{"formula": "Pt5NiMn2", "sg": "Pbam", "xc": "DFT (r2SCAN)", "enthalpy of formation [eV atom⁻¹]": -0.49}
{"formula": "Al8Rh2Fe", "sg": "Immm", "xc": "DFT (r2SCAN)", "largest sphere-integrated spin magnetic moment [μB]": 1.86}
{"formula": "Pd3Rh3Ti2", "sg": "Pmmm", "xc": "DFT (r2SCAN)", "imaginary part of the dielectric constant due to interband transitions at 3 eV": 25, "imaginary part of the dielectric constant due to interband transitions at 5 eV": 6.1}
{"formula": "LaY3B4O12", "sg": "R32", "xc": "DFT (r2SCAN)", "enthalpy of formation [eV atom⁻¹]": -3.32}
{"formula": "Co5WTi6", "sg": "Immm", "xc": "DFT (r2SCAN)", "stiffness coefficient c11 [GPa]": 277, "stiffness coefficient c12 [GPa]": 97.8, "stiffness coefficient c13 [GPa]": 109, "stiffness coefficient c22 [GPa]": 293, "stiffness coefficient c23 [GPa]": 97.9, "stiffness coefficient c33 [GPa]": 276}
{"formula": "MoNiO4", "sg": "P21/c", "xc": "r2SCAN+U", "largest sphere-integrated spin magnetic moment [μB]": 1.70, "E(best non-AM order) − E(best AM order) [meV per magnetic atom]": -4.1, "experimental value": "MoNiO4 (C2/m): ordered moment = 1.45 μB (for Ni, 1.5 K, neutron powder diffraction)"}
{"formula": "KYb(NH2)4", "sg": "C2/c", "xc": "r2SCAN shifted to the HSE06 gap", "principal refractive index at 589 nm (axis inclined 57° to c)": 1.58, "refractive index for 589 nm light polarised parallel to the b-axis": 1.62, "RI at 589 nm (vibration direction 27° from a)": 1.63}
{"formula": "TiCr6Mn2", "sg": "C2/m", "xc": "DFT (r2SCAN)", "logarithmic derivative of the magnetic moment with respect to volume": 1.70, "bulk modulus [GPa]": 75.8}
{"formula": "MoAc6O12", "sg": "R-3", "xc": "DFT (r2SCAN)", "hole effective mass m_h* in the (001) plane [mₑ]": 5.0, "hole effective mass along the c axis [mₑ]": 9.1}
{"formula": "Pd2La2SbP", "sg": "P-6m2", "xc": "DFT (r2SCAN)", "N(E_F) with SOC [per eV per atom]": 0.28}
{"formula": "BaNi2Sb2", "sg": "I4/mmm", "xc": "DFT (r2SCAN)", "N(E_F) with SOC [per eV per atom]": 0.55}
{"formula": "NbBa2N3", "sg": "C2/c", "xc": "hybrid DFT (HSE06)", "calculated smallest valence-to-conduction band separation at the same k-point [eV]": 2.95, "calculated band gap with SOC [eV]": 2.93}
{"formula": "GaInTi4C2", "sg": "P-6m2", "xc": "DFT (r2SCAN)", "σ_abs/V for a small spherical nanoparticle in water at λ = 400–700 nm [μm²/μm³]": 13, "σ_abs/V for a small spherical nanoparticle in water at λ = 700–1350 nm [μm²/μm³]": 5.3}
{"formula": "CsBa2PuO6", "sg": "P21/c", "xc": "DFT (r2SCAN)", "N_v at 300 K [per cm³]": 3.3e+19, "energy separation to the next valence band of the same spin [eV]": 0.07, "energy distance to the opposite-spin VBM [eV]": 0.12}
{"formula": "Ir2GeAs", "sg": "Pmc21", "xc": "DFT (r2SCAN)", "5d-projected electron count per Ir site in the occupied bands": 8.0, "occupied Ir 5d band center relative to the Fermi level [eV]": -3.31, "4s-projected electron count per Ge site in the occupied bands": 1.4, "occupied Ge 4s band center relative to the Fermi level [eV]": -9.65, "4p-projected electron count per Ge site in the occupied bands": 2.7, "occupied Ge 4p band center relative to the Fermi level [eV]": -4.58}
{"formula": "SnPd6Nb", "sg": "P4/mmm", "xc": "DFT (r2SCAN)", "reflectance trough wavelength [nm]": 410, "reflectivity at the dip wavelength [%]": 57}
{"formula": "Sc3CS2", "sg": "Immm", "xc": "DFT (r2SCAN)", "electric field gradient (EFG) V_zz at carbon nuclei [×10²¹ V/m²]": 1.45, "quadrupole asymmetry parameter for carbon": 0.15, "electric field gradient (EFG) V_zz at sulfur nuclei [×10²¹ V/m²]": 1.60, "quadrupole asymmetry parameter for sulfur": 0.35, "S quadrupolar coupling magnitude [MHz]": 2.68, "highest pure quadrupole resonance frequency of sulfur [MHz]": 1.37}
{"formula": "Pt2TmSi2", "sg": "I4/mmm", "xc": "DFT (r2SCAN)", "450 nm reflectance [%]": 44, "550 nm reflectance [%]": 50, "633 nm reflectance [%]": 53, "650 nm reflectance [%]": 56}
{"formula": "Bi5ZrY3", "sg": "P63/mcm", "xc": "r2SCAN+rVV10", "plasma frequency ω_p [eV]": 3.13, "square root of the mean-square Fermi velocity [×10⁵ m/s]": 5.15, "ρλ [×10⁻¹⁶ Ω m²]": 31.1, "ħω_p,min [eV]": 1.91, "maximum plasma frequency [eV]": 4.70, "product of resistivity and electron mean free path along the most favourable axis [×10⁻¹⁶ Ω m²]": 16.8}
{"formula": "Zn4Au3La2Ge", "sg": "P-4m2", "xc": "DFT (r2SCAN)", "average net Bader charge per La atom [e]": 1.65, "average net Bader charge per Au atom [e]": -1.17, "average net Bader charge per Zn atom [e]": 0.18, "average net Bader charge per Ge atom [e]": -0.51}
{"formula": "BaAu3As", "sg": "I4mm", "xc": "DFT (r2SCAN)", "interband ε_2 averaged over 800–2500 nm": 16}
{"formula": "Cr3Mg2LuS8", "sg": "R-3m", "xc": "DFT (r2SCAN)", "energy above the ground-state hull [meV/atom]": 37, "cohesive energy of the solid [eV atom⁻¹]": 4.43, "theoretical density [g/cm3]": 3.78}
{"formula": "AgMg2", "sg": "P-62m", "xc": "DFT (r2SCAN)", "resistivity–mean free path product along the worst axis [×10⁻¹⁶ Ω m²]": 14.3}
{"formula": "AuCoSrP", "sg": "P4/nmm", "xc": "DFT (r2SCAN)", "calculated band gap [eV]": 0.00}